Simulation summary

Formula	Symmetry	measured	Theory	Formation energy [eV/atom]
Cr₃Se₄	C2/m	-	GGA-PBE	-0.50
Zn₂TaN₃	Cmc2₁	-	GGA-PBE	-0.49
SrCaGa₄H₄	P3̄m1	-	r²SCAN	-0.48
TiVNi2Sb2	I-42d	-	r²SCAN	-0.42
CsI₃	R3̄m	CsI3 (Pnma): formation enthalpy -361.9 kJ/mol (298.15 K, National Bureau of Standards evaluation of measurements)	r2SCAN+rVV10	-0.93
Si₂O₃F₂	Fdd2	-	r²SCAN	-3.15
KNaPtC₂	P6₃mc	-	r²SCAN	-0.08
TlInSi₂Se₆	I4/mcm	-	r2SCAN+rVV10	-0.54
ZnIn₂S₄	R3̄m	-	GGA-PBE	-0.51
D022 MoNi₃	-	-	GGA-PBE	-0.07
Zn₄BeTe₅	I4̄	-	r2SCAN+rVV10	-0.52
GeH₂Cl₂	Cmc2₁	-	rev-vdW-DF2	-0.49
SmOBr	P4/nmm	formation enthalpy -941.3 kJ/mol (with estimated heat capacities, at 298 K, by Knudsen effusion)	GGA-PBE	-2.88
Li₂Rh₂Be₁₅	P6̄m2	-	GGA-PBE	-0.24
Ti2Ni9Si	R-3m	-	r²SCAN	-0.41
Sr₂CoO₃F	Aea2	-	r²SCAN	-2.68
Hf₃Ta₂Ir₃	P4mm	-	r²SCAN	-0.69
MgFe₂O₄	Cmcm	MgFe2O4 (Fd-3m): formation enthalpy -349.9 kcal/mol (298 K)	r2SCAN+U	-2.01
Gd₂Cu₇	Cmcm	-	GGA-PBE	-0.20
Ti₅Se₃S₇	Cm	-	r2SCAN+rVV10	-1.45
GdVO₄	I4₁/amd	-	r2SCAN+rVV10	-3.29
AgBr	P6₃/mmc	AgBr (Fm-3m): formation enthalpy -100.37 kJ/mol (298 K)	r²SCAN	-0.45
TiVCo₄Ge₂	P4/mmm	-	r²SCAN	-0.38
Bi₂PtO₂Se₂	Immm	-	HSE06+D3	-0.79
LuHfTaO₆	P1̄	-	HSE	-3.42
BaTiS3	C2221	-	r²SCAN	-1.95
LuPaPt₂	Pmmn	-	r²SCAN	-1.22
Mg₃N₂	P4₂/nmc	Mg3N2 (Ia-3): formation enthalpy -460.66 kJ/mol (298 K)	HSE	-0.61
BaRu₂O₆	P3̄1m	-	r2SCAN+rVV10	-1.69
Ra2MgMoO6	R-3m	-	r2SCAN+rVV10	-2.85
CuIn2Br3	Cmcm	-	r2SCAN+rVV10	-0.57
Hg₂Br₃Cl	Pmc2₁	-	r2SCAN+rVV10	-0.61